Simulation summary

Compound, Space group, Case, experiment, Theory, Remark, Result
tetragonal Ir2RuZr, P4/mmm, -, -, PBEsol, -, density of states within about 0.2 eV of the Fermi level 1.030 states/eV per atom; mean Fermi velocity 4.363 10⁵ m/s; shear modulus (Hill average) 140.5 GPa; Young's modulus (Hill average) 361.8 GPa; elastic constant C11 392.8 GPa; elastic constant C12 228.0 GPa
trigonal MoW3S6Se2, P3m1, -, -, r2SCAN, -, calculated smallest direct gap 1.033 eV
triclinic PtHfSe4, P1, "33% unlike-species pairs, Cm ordering", -, TASK, -, calculated band gap 0.81 eV
monoclinic SnBa5S6, C2/m, -, -, r2SCAN, doubtful, hole mass (harmonic mean over directions) 1.707 m_e
orthorhombic Ag3FeF7, Cmmm, applied [100]–[001] shear of +5.4%, -, AM05, -, magnetic moment 0.37 μB per atom
tetragonal MnMoWV, P4_2/mmc, -0.5% uniaxial strain parallel to [001], -, r2SCAN, -, "density of states within about 0.2 eV of the Fermi level 0.367 states/eV per atom; energy relative to the unstrained cell 0.491 meV/atom; uniaxial stress, positive in tension -2.157 GPa"
TiNbSn2As2, P4mm, -, -, PBEsol+DMFT, -, largest lasting moment of a d shell in the paramagnet 0.100 μB; largest instantaneous moment of a d shell 1.746 μB; mass enhancement of the quasiparticles 1.111
orthorhombic AlNiAuMn, Pmmm, keeping the MnRhNiAl lattice, -, PBEsol+DMFT, -, largest lasting moment of a d shell in the paramagnet 3.358 μB; largest instantaneous moment of a d shell 3.528 μB
Ca3Au2Zn2Sb4, P-3m1, -1.2% biaxial strain in the (0001) plane, -, HSE06, -, density of states within about 0.4 eV of the Fermi level 0.103 states/eV per atom
BaSrLuFeO6, F-43m, -, -, PBEsol, -, calculated band gap 0.21 eV
orthorhombic C2Cl4N3P, Cmcm, (001) plane strained biaxially by +1%, -, rev-vdW-DF2, -, "hole mass (harmonic mean over directions) 1.780 m_e; energy relative to the unstrained cell 0.385 meV/atom; mean in-plane stress, positive in tension 0.331 GPa"
tetragonal Sn3Co2, P-4c2, (001) plane strained biaxially by +1%, -, PBEsol, -, lattice constant a 6.089 Å; lattice constant c 9.543 Å; density 8.898 g/cm³; mean distance to the nearest neighbour 2.533 Å; shortest distance from Co to its first shell of neighbours 2.526 Å; longest distance from Co to its first shell of neighbours 2.712 Å
LaY4AlO9, Cm, -, -, HSE06, -, calculated smallest direct gap 5.215 eV
tetragonal MoTi2Zr, P4/mmm, -, -, LDA, -, reflectance at 589 nm 60.24 %; refractive index at 589 nm 3.403; extinction coefficient at 589 nm 3.853; refractive index at 193 nm 0.882; extinction coefficient at 193 nm 2.238
tetragonal pentaniobium trisilicide (Nb5Si3), I4/mcm, "under biaxial strain of -3.6% in the (110) plane, other dimensions fixed", -, SOGGA, -, density of states within about 0.4 eV of the Fermi level 0.411 states/eV per atom
bcc iron, -, -, "ordered moment = 2.2 μB (for Fe, neutron scattering), magnetic anisotropy constant = 0.048 MJ/m³ (bcc, 300 K)", LDA, -, density of states within about 0.2 eV of the Fermi level 0.985 states/eV per atom; mean Fermi velocity 4.256 10⁵ m/s; spin polarisation near the Fermi level 36.56 %; largest spin moment on one atom 2.014 μB; magnetocrystalline anisotropy (positive for an easy axis) 0.000 meV/atom; magnetocrystalline anisotropy per volume (positive for an easy axis) 0.000 MJ/m³